DyScGa6 in Fm-3m / BEEF-vdW (remark: 4f moments left out) / total magnetic moment per atom: 0.00 μB per atom
Tl3SbO3 in P213 / r²SCAN+rVV10 / crystallographic density Dx: 8.38 g/cm³ / formation energy with respect to competing phases: 42 meV per atom / atomisation energy per atom: 3.61 eV per atom
Ti3Al2N2 in R-3m, (0001) facet / r²SCAN+rVV10 / specific surface energy: 1.25 J m-2
NiRhSn4 in P4/mmm / r2SCAN / atomic volume: 20.6 A^3/atom
TbScH4 in P4/mmm / r2SCAN / atomic volume: 10.4 A^3/atom
β-Sn in I41/amd, (101) surface / r2SCAN / specific surface energy: 0.46 J m-2 [measured: Sn (I41/amd): mean surface energy 0.685 J/m² (solid-vapour, at the melting point)]
BiCd2GaO6 in R3 / r2SCAN / atomic volume: 12.7 A^3/atom
SrCl2·2H2O in C2/c / r²SCAN+rVV10 / STH level depth: 2.95 eV / energy gain upon hole self-trapping: 1.09 eV
CaB2C2 in I4/mcm, (101) facet / r²SCAN+rVV10 / specific surface energy: 1.68 J m-2
SrYPd2 in Pmmn / LDA / heat of formation: -0.74 eV per atom
jadeite (NaAlSi2O6) in C2/c / r2SCAN / total magnetic moment per atom: 0.00 μB per atom
LaMgSi in I4/mmm / r2SCAN / total magnetic moment per atom: 0.00 μB per atom
LiScZrTe4 in P3m1 / r²SCAN+rVV10 / heat of formation: -1.20 eV per atom
BaIr in P4/nmm / PBE / atomic volume: 31.4 A^3/atom
CuGaSnSe4 in I-4, (100) facet, against: TiO2 / HSE06, with the vacuum from r²SCAN+rVV10 / HSE06 ionisation potential (IP): 6.33 eV / E_vac − EC (HSE06): 4.92 eV
NbTeSe4 in Cmc21 / optB86b-vdW / heat of formation: -0.42 eV per atom
Si-face 3C-SiC(111) terminated with 2/3 ML CN and 1/3 ML As / PBEsol (remark: counted from the hydrogen-terminated face) / additional surface stress: -1.53 N/m
Ag2BeCl4 in R-3 / r2SCAN / heat of formation: -1.03 eV per atom
bismuth selenide bromide (BiSeBr) in Pnma / HSE06 / calculated direct band gap: 2.37 eV [measured: BiSeBr (Pnma): smallest direct gap 1.54 eV (film, room-temperature photoluminescence peak)]
Si: silicon with 1 Cu and 2 H added, and 1 Si removed, in charge state −1, structure 0f42e2 / PBEsol / E − E_initial: -0.49 eV
MgBeSe2 in I-42d / HSE06 / calculated direct band gap: 3.62 eV
rock salt muriate of potash in Fm-3m / r²SCAN+rVV10 / energy gain upon hole self-trapping: 0.80 eV / STH level depth: 2.84 eV / activation energy for hole hopping: 0.24 eV
NaCaP in F-43m / r²SCAN+rVV10 / atomic volume: 25.5 A^3/atom
Y4Sn2C in I4/mmm / r2SCAN / atomic volume: 26.1 A^3/atom